According to r2SCAN+D3(BJ), GaAl2P3 (space group I-4m2) (+1.6% uniaxial strain along [001]) has a volume of 20 A^3/atom.

According to PBE, cubic titanium(IV) carbide has a volume of 10 A^3/atom. As measured, it has a volume of 10.13 Å³/atom (diffraction).

At the LDA level, trigonal InB₂N₃ (space group No. 156) shows a volume of 8 A^3/atom.

According to r²SCAN, Li (space group Im-3m) (at 3 GPa) has a volume of 18 A^3/atom. Measurements on Li (Im-3m) at ambient pressure find a volume of 21.61 Å³/atom (293 K, diffraction).

According to PBEsol, tetragonal B₂AsN (space group No. 115) has a volume of 9 A^3/atom.

At the PBE level, fluorite-type lanthanum dihydride (space group No. 225) shows a volume of 15 A^3/atom. When it is measured, the volume is 15.17 Å³/atom (diffraction).

According to PET-MAD-S 1.6+D3(BJ) (machine-learned potential), 15R-carborundum has a volume of 10 A^3/atom. Experiment gives SiC (P3m1) a volume of 10.35 Å³/atom (diffraction).

According to PET-OMAD-S (machine-learned potential), α-Ta2C (space group P-3m1) has a volume of 14 A^3/atom. Experiment gives it a volume of 13.77 Å³/atom (293 K, diffraction).

At the PBEsol level, NiAs-type IrSn (space group No. 194) shows a volume of 19 A^3/atom. When it is measured, the volume is 19.05 Å³/atom (diffraction).

At the WC level, Ti2AlN (space group P63/mmc) (+2.4% biaxial strain in the (0001) plane) shows a volume of 13 A^3/atom.

According to PBEsol, Na2HgO2 (space group I4/mmm) has a volume of 15 A^3/atom. Experimentally, it has a volume of 15.58 Å³/atom (diffraction).

At the r²SCAN level, rhombohedral TiNbCN (space group No. 160) shows a volume of 10 A^3/atom.